Calculated properties

Task: estimate the PBEsol+D3(BJ) result for SC16 GaAs (+0.75% biaxial strain in the (111) plane).
Answer: V/N 20.5 Å³ per atom
Experiment gives unstrained GaAs (F-43m) a volume of 22.59 Å³/atom (diffraction).

Q: What does DFT-LDA give for orthorhombic SnInNi (Ima2)?
A: The V/N is 17.6 Å³ per atom.